Calculated properties

## Ca2BiFeO6 (C2/m)
r2SCAN+U results
maximum spin moment within an atomic sphere: 3.96 μB

## Tl2FeSnF6 (Pmmn)
r2SCAN+U results
maximum spin moment within an atomic sphere: 3.44 μB

## Pb2RuF8 (C2/m)
r²SCAN results
maximum spin moment within an atomic sphere: 1.14 μB

## CaY2Zn (P4mm)
r²SCAN results
maximum spin moment within an atomic sphere: 0.49 μB

## SrCoZr2N4 (Cmcm)
r²SCAN results
maximum spin moment within an atomic sphere: 1.86 μB

## Ba2YFe3O8 (P4/mmm)
r2SCAN+U results
maximum spin moment within an atomic sphere: 3.85 μB
lab value: ordered moment = 3.49 μB (for Fe, 295 K, neutron powder diffraction)

## CuZnP4O12 (C2/c)
r2SCAN+U results
maximum spin moment within an atomic sphere: 0.80 μB
average spin splitting within 1 eV below the valence band maximum: 0.023 eV
average spin splitting in the lowest 1 eV of unoccupied states: 0.003 eV
energy of the most stable non-altermagnetic spin configuration with respect to the most stable altermagnetic one: 0.0 meV per magnetic atom

## Mg14CrGa (P-6m2)
r²SCAN results
maximum spin moment within an atomic sphere: 4.09 μB

## CrPdPt4 (Pmmm)
r²SCAN results
maximum spin moment within an atomic sphere: 3.00 μB

## MnRhPdAl (I-4m2)
r²SCAN results
maximum spin moment within an atomic sphere: 3.97 μB

## La2CoGeO6 (P2_1/c)
r2SCAN+U results
maximum spin moment within an atomic sphere: 2.60 μB
energy of the most stable non-altermagnetic spin configuration with respect to the most stable altermagnetic one: -1.6 meV per magnetic atom

## FeRu2Ir9 (P4/mmm)
r²SCAN results
maximum spin moment within an atomic sphere: 3.26 μB

## BaMnZnP (P4/nmm)
r2SCAN+rVV10 results
maximum spin moment within an atomic sphere: 3.59 μB

## Co2ZnGa (I4/mmm)
r²SCAN results
maximum spin moment within an atomic sphere: 1.16 μB

## ZnNiPdO4 (Imma)
r2SCAN+U results
maximum spin moment within an atomic sphere: 1.68 μB
energy of the most stable non-altermagnetic spin configuration with respect to the most stable altermagnetic one: -9.7 meV per magnetic atom

## BaAgCr2O8 (P-1)
r²SCAN results
maximum spin moment within an atomic sphere: 0.45 μB